First-principles data

Experiment gives unstrained ScCuO2 (3-layer polytype, R-3m) an optical gap of 3.88 eV (powder, UV-vis absorption spectra). Within GGA-PBEsol, 2H-ScCuO2 (P63/mmc) (+1.6% biaxial strain in the (0001) plane, other dimensions held) is found to have a computed direct band gap of 2.350 eV.
the lead titanium tin oxide PbTi₂SnO₆ (P4/mmm) was studied in PBE+U, where its computed direct band gap equals 1.597 eV.
Within GW (G0W0 from PBEsol), Cs2 F2 H2 Mg1 (I4/mmm) (uniaxially strained by +3% along [001]) is found to have a computed direct band gap of 6.141 eV.
A sheet of Sn2ZnO3 was studied in HSE03, where its computed direct band gap equals 3.010 eV.